DFT results

monoclinic HfTiN2Cl2 (P21/m), two-dimensional (2D) nanosheet, 1 layer thick by PBE+D3(BJ) → nearest-neighbor distance averaged over all atoms 2.192 Å, thickness t measured between outermost atomic centres 5.720 Å, a 3.379 Å, cell parameter along the b axis 8.038 Å
chalcopyrite MgSiAs2 by HSEsol → theoretical maximum bandgap in the neighbourhood of the Fermi energy 1.761 eV, theoretical HOMO-LUMO gap 1.761 eV; vs experiment: band gap = 1.83 eV